First-principles data

We ran r²SCAN+rVV10 on Cs4IrH6 (space group R-3c, #167) and found that its interband ε2 (3 eV) is 0.21 and its interband ε2 (5 eV) is 1.7.

When TiNi (space group Pnma) is calculated with r2SCAN, the permittivity at 633 nm (ε1) is 2.7 and the permittivity at 633 nm (ε2) is 21.

When Cs6I2Br3 (space group C2/m) is calculated with r²SCAN+rVV10, the mean Bader charge (Cs) is 0.77 e, the mean Bader charge (I) is -0.83 e and the mean Bader charge (Br) is -0.85 e.

We ran r²SCAN+U on K2Co(H2P2O7)2·2H2O (space group P-1, #2) and found that its hole mass (at 14° from b) is 46 m_e.

In experiments on K2ZrGe2O7 (C2/c), the volume is 14.42 Å³/atom (diffraction). When K2ZrGe2O7 (space group C2/c) is calculated with r2SCAN, the volume is 14 Å³/atom.

As measured, C30H30CoF6N6O2 (P-1) has a volume of 10.44 Å³/atom (293 K, diffraction). We ran r²SCAN+rVV10 on C30H30CoF6N6O2 (space group P-1, #2) and found that its volume is 10 Å³/atom.

When Rb2KIrH6 (space group Fm-3m, #225) is calculated with r2SCAN, the mean Bader charge (Rb) is 0.79 e, the mean Bader charge (K) is 0.81 e, the mean Bader charge (Ir) is 0.15 e and the mean Bader charge (H) is -0.42 e.

When Bi4GeTe6S (space group P-3m1, #164) is calculated with r²SCAN+rVV10 shifted to the HSE06 gap, the calculated onset above band gap is 0.22 eV, the onset of direct absorption at 10 per μm is 1.41 eV, the direct absorption at 589 nm is 70 per μm and the efficiency of an ideal solar cell 0.5 μm thick by direct absorption is 22.0 %.

We ran r2SCAN on ScHf2B6 (space group P6/mmm, #191) and found that its plasma frequency is 5.44 eV, its rms Fermi velocity is 8.60 ×10⁵ m/s, its resistivity times mean free path is 14.4 ×10⁻¹⁶ Ω m², its lowest plasma frequency is 5.18 eV, its highest plasma frequency is 5.57 eV and its resistivity times mean free path along best axis is 13.6 ×10⁻¹⁶ Ω m².

When RbAsF6 (space group R-3, #148) is calculated with r2SCAN, the electrons per atom (filled shells, F 2p) is 5.6 and the band centre from the valence band top (filled shells, F 2p) is -1.58 eV.

We ran r²SCAN+rVV10 on La4IrS3 (space group I4/mmm) and found that its reflectance (450 nm) is 33 %, its reflectance (550 nm) is 25 %, its reflectance (633 nm) is 34 % and its reflectance (650 nm) is 34 %.

We ran r²SCAN+rVV10 on CdGeBi2 (space group I-42d, #122) and found that its plasma frequency is 1.01 eV, its rms Fermi velocity is 4.49 ×10⁵ m/s, its resistivity times mean free path is 228 ×10⁻¹⁶ Ω m², its lowest plasma frequency is 1.00 eV, its highest plasma frequency is 1.02 eV and its resistivity times mean free path along best axis is 223 ×10⁻¹⁶ Ω m².